Simulation summary

| compound | space group | theory | remark | result | lab value |
|---|---|---|---|---|---|
| Cu2CoSiO5 | C2/m | Boltzmann equation in r2SCAN+U | without scattering by spins | lattice thermal conductivity anisotropy κ_max/κ_min at room temperature (r2SCAN+U, BTE) 2.86; κ_lat along the lowest-conductivity axis (T = 300 K, BTE, r²SCAN+U) 2.54 W/(m K); κl,avg at room temperature from r²SCAN+U 4.67 W/(m K) | - |
| delafossite copper(I) ferrite | - | Boltzmann equation in r2SCAN+U | without scattering by spins | lattice thermal conductivity anisotropy κ_max/κ_min at room temperature (r2SCAN+U, BTE) 1.92; κ_lat along the lowest-conductivity axis (T = 300 K, BTE, r²SCAN+U) 16.97 W/(m K); directionally averaged κL at room temperature (BTE, r2SCAN+U) 22.19 W/(m K); κl,avg at room temperature and grain size d = 50 nm from r²SCAN+U 9.6 W/(m K) | thermal conductivity = 8.6 W/(m K) (301 K) |
| Cu2NiSiO5 | C2/m | Boltzmann equation in r2SCAN+U | without scattering by spins | lattice thermal conductivity anisotropy κ_max/κ_min at room temperature (r2SCAN+U, BTE) 2.50; κ_lat along the lowest-conductivity axis (T = 300 K, BTE, r²SCAN+U) 4.40 W/(m K); κl,avg at room temperature from r²SCAN+U 7.07 W/(m K) | - |
| orthorhombic trinickel bis(arsenate) | - | Boltzmann equation in r2SCAN+U | without scattering by spins | lattice thermal conductivity anisotropy κ_max/κ_min at room temperature (r2SCAN+U, BTE) 1.28; κ_lat along the lowest-conductivity axis (T = 300 K, BTE, r²SCAN+U) 13.02 W/(m K); κl,avg at room temperature from r²SCAN+U 14.8 W/(m K) | - |
| LuWO4 | P2/c | Boltzmann equation in r2SCAN+U | without scattering by spins | lattice thermal conductivity anisotropy κ_max/κ_min at room temperature (r2SCAN+U, BTE) 1.80; κ_lat along the lowest-conductivity axis (T = 300 K, BTE, r²SCAN+U) 4.53 W/(m K); κl,avg at room temperature from r²SCAN+U 6.61 W/(m K) | - |
| Bi2MgMnO6 | R3 | Boltzmann equation in r2SCAN+U | without scattering by spins | lattice thermal conductivity anisotropy κ_max/κ_min at room temperature (r2SCAN+U, BTE) 1.01; κ_lat along the lowest-conductivity axis (T = 300 K, BTE, r²SCAN+U) 3.76 W/(m K); directionally averaged κL at room temperature (BTE, r2SCAN+U) 3.78 W/(m K); κl,avg at room temperature and grain size d = 50 nm from r²SCAN+U 2.1 W/(m K) | - |
| CdNi2TeO6 | R3 | Boltzmann equation in r2SCAN+U | without scattering by spins | lattice thermal conductivity anisotropy κ_max/κ_min at room temperature (r2SCAN+U, BTE) 1.09; κ_lat along the lowest-conductivity axis (T = 300 K, BTE, r²SCAN+U) 6.07 W/(m K); κl,avg at room temperature from r²SCAN+U 6.45 W/(m K) | - |
| 3R-silver iron oxide | - | Boltzmann equation in r2SCAN+U | without scattering by spins | lattice thermal conductivity anisotropy κ_max/κ_min at room temperature (r2SCAN+U, BTE) 1.55; κ_lat along the lowest-conductivity axis (T = 300 K, BTE, r²SCAN+U) 17.25 W/(m K); κl,avg at room temperature from r²SCAN+U 20.43 W/(m K) | - |
| Mg30MnCrO32 | P4/mmm | Boltzmann equation in r2SCAN+U | without scattering by spins | lattice thermal conductivity anisotropy κ_max/κ_min at room temperature (r2SCAN+U, BTE) 1.12; smallest principal value of the r2SCAN+U lattice thermal conductivity tensor at room temperature 21.7 W/(m K); directionally averaged κL at room temperature (BTE, r2SCAN+U) 23.41 W/(m K) | - |
| Bi2MnScO6 | C2/c | Boltzmann equation in r2SCAN+U | without scattering by spins | lattice thermal conductivity anisotropy κ_max/κ_min at room temperature (r2SCAN+U, BTE) 1.32; κ_lat along the lowest-conductivity axis (T = 300 K, BTE, r²SCAN+U) 1.97 W/(m K); κl,avg at room temperature from r²SCAN+U 2.34 W/(m K) | - |
| ZnNi9O10 | P-1 | Boltzmann equation in r2SCAN+U | without scattering by spins | lattice thermal conductivity anisotropy κ_max/κ_min at room temperature (r2SCAN+U, BTE) 1.13; κ_lat along the lowest-conductivity axis (T = 300 K, BTE, r²SCAN+U) 19.70 W/(m K); κl,avg at room temperature from r²SCAN+U 21.05 W/(m K) | - |
| LiV4O5F7 | P1 | Boltzmann equation in r2SCAN+U | without scattering by spins | lattice thermal conductivity anisotropy κ_max/κ_min at room temperature (r2SCAN+U, BTE) 1.31; κ_lat along the lowest-conductivity axis (T = 300 K, BTE, r²SCAN+U) 3.79 W/(m K); κl,avg at room temperature from r²SCAN+U 4.31 W/(m K) | - |
| CuMg(SO4)2 | P21/c | Boltzmann equation in r2SCAN+U | without scattering by spins | lattice thermal conductivity anisotropy κ_max/κ_min at room temperature (r2SCAN+U, BTE) 1.63; κ_lat along the lowest-conductivity axis (T = 300 K, BTE, r²SCAN+U) 2.80 W/(m K); κl,avg at room temperature from r²SCAN+U 3.96 W/(m K) | - |
| MgFeGe2O6 | C2/c | Boltzmann equation in r2SCAN+U | without scattering by spins | lattice thermal conductivity anisotropy κ_max/κ_min at room temperature (r2SCAN+U, BTE) 1.63; κ_lat along the lowest-conductivity axis (T = 300 K, BTE, r²SCAN+U) 8.45 W/(m K); κl,avg at room temperature from r²SCAN+U 10.32 W/(m K) | - |
| LaNiO2(O2) | P-1 | Boltzmann equation in r2SCAN+U | without scattering by spins | lattice thermal conductivity anisotropy κ_max/κ_min at room temperature (r2SCAN+U, BTE) 2.00; κ_lat along the lowest-conductivity axis (T = 300 K, BTE, r²SCAN+U) 5.07 W/(m K); directionally averaged κL at room temperature (BTE, r2SCAN+U) 7.17 W/(m K) | - |
| MnPt3O6 | Cmmm | Boltzmann equation in r2SCAN+U | without scattering by spins | lattice thermal conductivity anisotropy κ_max/κ_min at room temperature (r2SCAN+U, BTE) 1.74; κ_lat along the lowest-conductivity axis (T = 300 K, BTE, r²SCAN+U) 23.34 W/(m K); κl,avg at room temperature from r²SCAN+U 31.6 W/(m K) | - |